Simulation summary

PBEsol run on Hf2N in I41/amd, on the lattice of Ti2N finished: reflectance at 589 nm = 58.09 %, refractive index at 589 nm = 2.998, extinction coefficient at 589 nm = 3.554, refractive index at 193 nm = 1.910, extinction coefficient at 193 nm = 1.482
MACE-MPA-0 (machine-learned potential) run on trigonal Ti6In2O in P-3m1, C2/m starting geometry finished: volume = 16.4 Å³ per atom
PET-OMAD-S+D3(BJ) (machine-learned potential) run on C7H3F2N in P21/m finished: volume = 11.3 Å³ per atom; vs lab value: volume 11.80 Å³/atom (172 K, diffraction)
HSE06+D3 run on tetragonal CO2 in P4_2/mnm (remark: doubtful: two programs disagree under rVV10) finished: volume = 15.1 Å³ per atom; vs lab value: CO2 (Pa-3): volume 14.82 Å³/atom (150 K, diffraction)
PBEsol+DMFT run on gamma′-TaCo3, -3% strain applied along the [111] axis finished: largest lasting moment of a d shell in the paramagnet = 0.200 μB, largest instantaneous moment of a d shell = 1.432 μB, mass enhancement of the quasiparticles = 1.466
HSE06 run on monoclinic CuGeF4 in C2/c finished: largest spin moment on one atom = 0.822 μB
rev-vdW-DF2 run on trigonal Zr2SnSSe5 in P3m1 finished: formation energy = -1.08 eV per atom
r2SCAN run on tetragonal MgCrRh2 in P4/mmm finished: bulk modulus = 152 GPa
MACE-MPA-0 (machine-learned potential) run on trigonal PtPd2Te3Se3 in P3m1 finished: shear modulus (Hill average) = 19.45 GPa, Young's modulus (Hill average) = 51.78 GPa, elastic constant C11 = 111.0 GPa, elastic constant C12 = 48.61 GPa, elastic constant C13 = 33.69 GPa, elastic constant C33 = 50.82 GPa
r2SCAN run on rhombohedral AgCu2Sb4 in R-3m finished: volume = 22.5 Å³ per atom
HSE06 run on orthorhombic Cs4Au2AsP in Amm2, -1.6% strain applied along the [100] axis finished: calculated band gap = 1.43 eV
LDA run on Cu5Zn4In in P4/mmm finished: density of states within about 0.2 eV of the Fermi level = 0.224 states/eV per atom
LDA run on orthorhombic Sn3GeSi2 in C222_1 (remark: doubtful: it includes the strain energy of another functional's geometry) finished: energy relative to the I-4m2 order = -0.440 meV/atom
SCAN run on monoclinic C4H8N2O3 in P2_1, external pressure of 2 GPa finished: electron effective mass = 2.69 electron masses
r2SCAN run on monoclinic In3PAs2 in Pm, 44% unlike-species pairs, Pm ordering finished: electron effective mass = 0.03 electron masses
PBEsol+DMFT run on tetragonal NiCuAsO in P4/nmm finished: largest lasting moment of a d shell in the paramagnet = 0.458 μB, largest instantaneous moment of a d shell = 1.034 μB, mass enhancement of the quasiparticles = 2.264
PBEsol run on In3AsS3 in Cm, -1.5% biaxial strain in the (010) plane finished: calculated smallest direct gap = 0.431 eV
PET-OMat-S (machine-learned potential) run on cubic Ti6ZnGa in Pm-3, under biaxial strain of +1.5% in the (001) plane finished: volume = 16.6 Å³ per atom
PET-MAD-S 1.6 (machine-learned potential) run on monoclinic RbTlP in C2/m finished: formation energy = -0.31 eV per atom
r2SCAN run on hexagonal FeS in P6_3/mmc finished: bulk modulus = 170 GPa; vs lab value: FeS (troilite, P-62c): bulk modulus 82 GPa (single crystal, 298 K, DAC XRD compression)
r²SCAN-L run on trigonal Co2Al2Sn in P-3m1 finished: volume = 14.8 Å³ per atom
HSE06 run on hexagonal RhRu6Pt in P-6m2, with the lattice vectors of RhCo6Pt finished: calculated band gap = 0.00 eV
HSE06 run on trigonal InMnGaCl6 in P312, ↑↓↑↓ spin stacking of (0001) planes finished: largest spin moment on one atom = 4.549 μB
PBEsol run on PbHfSiO5 in C2/c, +1.5% biaxial strain in the (100) plane, other dimensions held finished: hole mass (harmonic mean over directions) = 1.382 m_e, energy relative to the unstrained cell = 5.577 meV/atom, mean in-plane stress, positive in tension = 4.656 GPa
HSE06 run on SrFeRhAs2 in F222, F222 order (remark: doubtful: it includes the strain energy of another functional's geometry) finished: formation energy = -0.53 eV per atom
HSE06 run on hexagonal ZrW2 in P6_3/mmc, with the lattice vectors of TiW2 finished: bulk modulus = 304 GPa
DD-r²SCANH run on Sr2TeSeV4O16 in C2/m finished: calculated smallest direct gap = 2.966 eV
WC run on rhombohedral TcAuF6 in R-3 finished: volume = 14.4 Å³ per atom
r2SCAN run on trigonal HfZr2Mn3 in P-3m1, ferromagnetic order finished: formation energy = -0.02 eV per atom
PBEsol run on Mg5Zr3 in I4/mmm, -3% biaxial strain in the (001) plane finished: density of states within about 0.2 eV of the Fermi level = 0.887 states/eV per atom, energy relative to the unstrained cell = 9.344 meV/atom, mean in-plane stress, positive in tension = -2.644 GPa
HSE06 run on monoclinic BaCaV2O7 in C2 finished: mean distance from the Ba site to its 6 nearest neighbours = 2.699 Å
PET-OMat-S (machine-learned potential) run on rhombohedral MoWB4 in R-3m, 0% unlike-species pairs, R-3m ordering finished: formation energy = -0.39 eV per atom